WNb3Si2C6 (P3m1, No. 156), molybdenum at the niobium position (Mo_{Nb}) (site 1 of 3), 1 in 9; r²SCAN; cell length a: 3.221 Å; cell parameter along the c axis: 16.85 Å; average nearest-neighbor distance at the 4-coordinate dopant site: 2.003 Å; lattice volume change on a per-atom basis: -0.705 %
V2Ta3Hf2C7 (R3m, No. 160), phosphorus at the carbon position (P_{C}) (site 3 of 7), 14.3% P; r²SCAN; cell length a: 3.168 Å; cell parameter along the c axis: 55.84 Å; average nearest-neighbor distance at the 6-coordinate dopant site: 2.536 Å; lattice volume change on a per-atom basis: 6.309 %
MoTa4SSe9 (Cm, No. 8), arsenic at the selenium position (As_{Se}) (site 9 of 9), 1 in 27; r2SCAN+D3(BJ); cell length a: 5.911 Å; cell parameter along the b axis: 3.413 Å; cell parameter along the c axis: 31.83 Å; average nearest-neighbor distance at the 3-coordinate dopant site: 2.523 Å; lattice volume change on a per-atom basis: -0.259 %
Ni3PdTiZrHfAs4 (P1, No. 1); r²SCAN; cell length a: 3.783 Å; cell parameter along the b axis: 6.392 Å; cell parameter along the c axis: 7.292 Å
AgScSe2 (P-421m, No. 113), arsenic at the selenium position (As_{Se}), 1 in 16; r²SCAN; cell length a: 6.614 Å; cell parameter along the c axis: 4.006 Å; average nearest-neighbor distance at the 5-coordinate dopant site: 2.659 Å; lattice volume change on a per-atom basis: -0.096 %
ZnSrO2 (Pna21, No. 33), nitrogen at the oxygen position (N_{O}) (site 1 of 2), 1 in 16; r²SCAN (remark: doubtful: the cells may differ in a second way, such as a distortion that only some of them made, so their differences needn't come from the stated change); cell length a: 6.270 Å; cell parameter along the b axis: 6.669 Å; cell parameter along the c axis: 5.791 Å; average nearest-neighbor distance at the 2-coordinate dopant site: 1.979 Å; lattice volume change on a per-atom basis: -3.720 %
CaGe2O5 (Pbam), Mn substituting for Ca, 1 in 4; HSE; cell length a: 7.328 Å; cell parameter along the b axis: 8.212 Å; cell parameter along the c axis: 5.702 Å; average nearest-neighbor distance at the 8-coordinate dopant site: 2.388 Å; lattice volume change on a per-atom basis: -1.224 %
CuRbO2 (C2/c, No. 15), cesium at the rubidium position (Cs_{Rb}), 1 in 8; r²SCAN; cell length a: 4.910 Å; cell parameter along the b axis: 11.91 Å; cell parameter along the c axis: 5.407 Å; average nearest-neighbor distance at the 6-coordinate dopant site: 3.013 Å; lattice volume change on a per-atom basis: 1.713 %
BaHSeBr (Cmc21, No. 36); r²SCAN; cell length a: 5.435 Å; cell parameter along the b axis: 9.407 Å; cell parameter along the c axis: 9.627 Å; mass per unit volume: 4.011 g/cc; mean nearest-neighbour distance: 2.367 Å; average distance from Br to its 13 nearest neighbors: 3.637 Å
In2BaTe4 (Cccm, No. 66); HSE; cell length a: 7.215 Å; cell parameter along the b axis: 12.22 Å; cell parameter along the c axis: 12.33 Å [experiment: a = 7.142, b = 12.034, c = 12.107 Å (single crystal, 298 K, single-crystal X-ray diffraction, on the paper's own axes)]
zinc-blende InSb (F-43m), Nb substituting for In, 1 in 16; r²SCAN; cell length a: 6.545 Å; average nearest-neighbor distance at the 4-coordinate dopant site: 2.765 Å; lattice volume change on a per-atom basis: -0.564 %
YLa4Mg5 (P4/mmm, No. 123); r²SCAN; cell length a: 3.940 Å; cell parameter along the c axis: 19.81 Å; mass per unit volume: 4.136 g/cc; mean nearest-neighbour distance: 3.399 Å; closest atom–atom distance: 3.316 Å
Ag3AsS4 (Pmn21, No. 31), tantalum at the silver position (Ta_{Ag}) (site 2 of 2), 1 in 12; r²SCAN; cell length a: 7.814 Å; cell parameter along the b axis: 7.057 Å; cell parameter along the c axis: 6.696 Å; average nearest-neighbor distance at the 4-coordinate dopant site: 2.298 Å; lattice volume change on a per-atom basis: 1.940 %
InNi3C (R-3m, No. 166), chlorine at the carbon position (Cl_{C}), 1 in 7; r²SCAN; cell length a: 5.509 Å; cell parameter along the c axis: 6.755 Å; average nearest-neighbor distance at the 6-coordinate dopant site: 2.232 Å; lattice volume change on a per-atom basis: 4.811 %
Cd2GePbAs4 (Fmm2, No. 42); r²SCAN; cell length a: 8.512 Å; cell parameter along the b axis: 8.506 Å; cell parameter along the c axis: 12.21 Å; mass per unit volume: 6.042 g/cc; mean nearest-neighbour distance: 2.540 Å; average distance from Cd to its 4 nearest neighbors: 2.633 Å
Cu3PSe4 (Pmn21, No. 31); r²SCAN; cell length a: 7.680 Å; cell parameter along the b axis: 6.665 Å; cell parameter along the c axis: 6.376 Å [experiment: a = 7.697, b = 6.661, c = 6.381 Å (enargite, orthorhombic, powder XRD with Rietveld refinement, on the paper's own axes)]